Simulation summary

Crystal; Space group; Method; Result; lab value
GaPO₄; I4̄; r2SCAN meta-GGA; optical dielectric constant calculated with r2SCAN 2.36; GaPO4 (P3121): electronic permittivity = 2.57 (optical)
Ac2MnFeO6; I4/m; r2SCAN+U; E_form -2.91 eV atom⁻¹; -
C₃Cl₆; Cm; r2SCAN+rVV10; crystal lattice energy 76.0 kJ mol⁻¹; -
Ra₃CoO₄; C2/c; r2SCAN+U; calculated minimum vertical gap between the valence and conduction bands 2.55 eV; -
As₂Te₃; Pnma; r2SCAN+rVV10; volume 32.1 Å^3/atom; As2Te3 (C2/m): volume = 28.47 Å³/atom (diffraction)
NaCl₃; R3̄m; r2SCAN meta-GGA; "D_calc 1.86 g/cm³; ΔE vs. competing phases 59 meV per atom; energy of cohesion 2.29 eV atom⁻¹"; -
KVS₂; I4̄2d; r2SCAN meta-GGA; "D_calc 2.46 g/cm³; energy of cohesion 4.12 eV atom⁻¹; electronic density of states at the Fermi level N(EF) 0.064 per eV per atom"; -
La₃Zn₈; Immm; GGA-PBE; E_form -0.33 eV atom⁻¹; -
CsCu₃TiS₄; C222₁; HSE06 hybrid DFT; calculated E_gap 2.48 eV; -
Ta2NiB2; P4/mbm; r2SCAN meta-GGA; E_form -0.68 eV atom⁻¹; -
NaBeP; P4/nmm; HSE06 hybrid DFT; E_form -0.53 eV atom⁻¹; -
Rb₃Sb₂Br₉; P3̄m1; r2SCAN+rVV10; "D_calc 4.07 g/cm³; ΔE vs. competing phases 14 meV per atom; energy of cohesion 2.80 eV atom⁻¹"; -
CsCu3S2; P-3m1; r2SCAN meta-GGA; E_form -0.62 eV atom⁻¹; -
B₃O₃S; P1̄; r2SCAN+rVV10; incompressibility 41 GPa; -
Fe₅(OH)₃F₇; P1; r2SCAN+U; E_form -2.00 eV atom⁻¹; -
CuAlS₂; Cmmm; derived from the RPA on formation and cohesion (on PBEsol's orbitals); formation energy per sulfur atom in the random phase approximation -1.88 eV; -